DFT results

With r²SCAN, we obtain for PbTi<sub>2</sub>Sc in Cmcm, no. 63 a shear modulus G of 52 GPa and a modulus of elasticity in tension of 130 GPa.
With r2SCAN+rVV10, we obtain for CuDyBaTe<sub>3</sub> in Cmcm, no. 63 a shear modulus G of 22 GPa and a modulus of elasticity in tension of 56 GPa.
With r²SCAN, we obtain for Al<sub>2</sub>Co<sub>3</sub>Fe in P4/mmm, no. 123 a shear modulus G of 124 GPa and a modulus of elasticity in tension of 306 GPa.
In the lab, Fe3Si (Fm-3m) shows a shear modulus of 88 GPa (experimental value quoted from Rausch and Kayser) and a Young's modulus of 203.07 GPa. Calculations on D03 Fe<sub>3</sub>Si with r²SCAN yield a shear modulus G of 50 GPa and a modulus of elasticity in tension of 137 GPa.
With r²SCAN, we obtain for Ti<sub>2</sub>PbO<sub>6</sub> in P-31m, no. 162 a shear modulus G of 87 GPa and a modulus of elasticity in tension of 225 GPa.
With r²SCAN, we obtain for In<sub>4</sub>NiLa in Cmcm, no. 63 a shear modulus G of 36 GPa and a modulus of elasticity in tension of 93 GPa.
Calculations on NiTi<sub>2</sub>Zr in Cmcm, no. 63 with r²SCAN yield a shear modulus G of 46 GPa and a modulus of elasticity in tension of 123 GPa.
With r2SCAN+rVV10, we obtain for BiAs in R3m, no. 160 a shear modulus G of 26 GPa and a modulus of elasticity in tension of 66 GPa.
With r²SCAN, we obtain for SnRb<sub>2</sub>O<sub>2</sub> in P2<sub>1</sub>2<sub>1</sub>2<sub>1</sub>, no. 19 a shear modulus G of 14 GPa and a modulus of elasticity in tension of 35 GPa.
Calculations on Hg<sub>2</sub>Tl<sub>5</sub>Te<sub>5</sub> in C2/m, no. 12 with r2SCAN+rVV10 yield a shear modulus G of 10 GPa and a modulus of elasticity in tension of 26 GPa.
Calculations on CrLiGeO<sub>4</sub> in Imma, no. 74 with r²SCAN yield a shear modulus G of 88 GPa and a modulus of elasticity in tension of 220 GPa.
Calculations on Zr<sub>2</sub>InS<sub>4</sub> in P2/m, no. 10 with r²SCAN yield a shear modulus G of 19 GPa and a modulus of elasticity in tension of 47 GPa.
With r2SCAN+rVV10, we obtain for Al<sub>2</sub>CuAgS<sub>4</sub> in I-4, no. 82 a shear modulus G of 27 GPa and a modulus of elasticity in tension of 74 GPa.
Calculations on InS in Pnnm with r²SCAN yield a shear modulus G of 19 GPa and a modulus of elasticity in tension of 47 GPa.
With r²SCAN, we obtain for Pd4S in P-421c a shear modulus G of 39 GPa and a modulus of elasticity in tension of 108 GPa.
Calculations on HgPr<sub>2</sub>O<sub>2</sub> in I4/mmm, no. 139 with r²SCAN yield a shear modulus G of 26 GPa and a modulus of elasticity in tension of 70 GPa.